First-principles data

1. orthorhombic Zn2CuGaSe4 (space group No. 38): r2SCAN meta-GGA unit cell dimension a 3.989 Å, b-axis length 7.980 Å, c-axis lattice parameter 11.29 Å, mass density 5.360 g/cm3, mean nearest-neighbour distance 2.398 Å
2. orthorhombic TiCoRhSi (space group No. 65), +2% equibiaxial strain in (001): r2SCAN+rVV10 density of states within about 0.4 eV of the Fermi energy 0.583 states/eV per atom
3. Hf4PtPd (space group P4/mmm), +0.75% biaxial strain in the (001) plane: r2SCAN meta-GGA out-of-plane strain normal to (001) -1.016 %
4. 2H-silicon carbide, initialized in the wurtzite phase: DFT-LDA cell volume per atom 10.3 Å^3/atom; vs observed: volume 10.34 Å³/atom (diffraction)
5. BaMgLaTaO6 (space group F-43m): MACE-MPA-0 (machine-learned potential) formation energy per atom -3.18 eV/atom
6. monoclinic Ge2Sb2Se5 (space group No. 8), +0.5% axial strain in the [100] direction: mBJ (remark: doubtful: the cells may differ in a second way, such as a distortion that only some of them made, so their differences needn't come from the stated change) calculated bandgap 0.18 eV
7. monoclinic Mg2Cd5STe6 (space group No. 8), +2% axial strain in the [010] direction: DFT (PBEsol) cell volume per atom 32.3 Å^3/atom
8. cubic Sr3CaSe4 (space group No. 221), +2.25% [110]/[001] shear strain: HSE06@PBE calculated lowest direct band-gap energy E_dir 3.036 eV
9. tetragonal Ir4MgZnTi2 (space group No. 139): PET-MAD-S 1.6 (machine-learned potential) single-crystal elastic constant C44 103.3 GPa, Poisson's ratio (Hill) 0.312, longitudinal wave velocity of the polycrystalline aggregate 4.850 km/s, shear sound speed (polycrystalline) 2.534 km/s, Debye temperature from elastic constants 347.4 K
10. cubic InMnAu2 (space group No. 225): r2SCAN meta-GGA cell volume per atom 18.0 Å^3/atom
11. tetragonal Ca3W2N6 (space group No. 139): r2SCAN meta-GGA calculated bandgap 0.00 eV
12. monoclinic SnGe4Si7 (space group No. 8), -1% equibiaxial strain in (010): GFN1-xTB (tight binding) strain energy Es 2.214 meV per atom, mean in-plane normal stress in the tension-positive convention -1.500 GPa
13. monoclinic methylammonium hexafluorosilicate (C2H12F6N2Si) (space group No. 15), P = 3 GPa: GW (G0W0 from r2SCAN) calculated bandgap 11.34 eV
14. monoclinic BaSrPb4 (space group No. 10): DFT (PBEsol) cell volume per atom 35.2 Å^3/atom
15. tetragonal Pd4Ag2MgZn (space group No. 123): r2SCAN+SOC calculated bandgap 0.00 eV
16. rhombohedral CaSb2RuO6 (space group No. 146), -3% axial strain in the [0001] direction: DFT (PBEsol) magnetization M 0.20 μB/atom
17. monoclinic Sr2Bi2O7 (space group No. 12): SevenNet-0 (machine-learned potential) cell volume per atom 20.3 Å^3/atom
18. orthorhombic Nb3Ru5Ni4 (space group No. 47), -2% equibiaxial strain in (100): HISS density of states within about 0.4 eV of the Fermi energy 0.434 states/eV per atom, strain energy Es 15.70 meV per atom, mean in-plane normal stress in the tension-positive convention -9.800 GPa
19. wolframite-type magnesium tungstate, +1% equibiaxial strain in (001): mTASK electron band mass 2.45 m0
20. trigonal MgCu2Zn3O6 (space group No. 157): DFT (PBEsol) shear sound speed (polycrystalline) 2.287 km/s, Debye temperature from elastic constants 340.3 K
21. cubic manganese aluminum (MnAl) (space group No. 221), +0.75% axial strain in the [111] direction: r2SCAN meta-GGA (remark: doubtful) strain energy Es 0.009 meV per atom, stress along the uniaxial loading direction (positive for tension) 1.835 GPa
22. SrPb2Te3 (space group Immm): DFT (PBEsol) (remark: without LO-TO splitting) maximum zone-center phonon frequency (no LO-TO splitting) 143 cm^-1
23. tetragonal BeMg4Se5 (space group No. 82): DFT (PBEsol) calculated bandgap 2.66 eV
24. IrCo (space group Pm-3m): DFT-LDA (remark: not the ground state) density of states within about 0.2 eV of the Fermi energy 2.066 states/eV per atom, mean Fermi speed 2.534 10⁵ m/s, spin polarization around the Fermi energy -36.39 %, maximum local spin moment 1.079 μ_B